DFT results

- Hf2ZrS6 (P-3m1, No. 164), biaxially strained by -0.75% in the (0001) plane: HSE06@PBE calculated Eg^dir 2.641 eV
- ordered Cd0.125Hg0.25Zn0.625Te (Pm, No. 6): PBE0@PBE calculated Eg^dir 2.173 eV
- BAlN2 (P3m1, No. 156): HSE06@PBE calculated Eg^dir 6.508 eV
- Li2SiO3 (lithium metasilicate) (Cmc21, No. 36), biaxially strained by -0.8% in the (100) plane: HSE06@PBE calculated Eg^dir 7.747 eV
- ordered W0.5Mo0.5SeTe (P3m1, No. 156), under uniaxial strain of +1.6% in the [1-100] direction, other dimensions fixed: rev-vdW-DF2 (remark: doubtful: the gap is so narrow that the bands may be crossed or inverted) calculated Eg^dir 0.543 eV
- wurtzite boron nitride, biaxially strained by +1.5% in the (10-10) plane: GW (G₀W₀@PBE) calculated Eg^dir 10.03 eV [experimental value: BN (hexagonal (layered), P63/mmc): smallest direct gap = 6.42 eV (film, 300 K, photocurrent excitation spectroscopy)]
- ScCu2AlO4 (C2/m, No. 12): r2SCAN0 calculated Eg^dir 4.511 eV
- Ta2O5 (tantala) (Cmmm, No. 65), Cmmm starting structure: GLLB-SC calculated Eg^dir 5.004 eV [experimental value: Ta2O5 (Amm2): band gap = 4.0 eV (powder, diffuse reflectance)]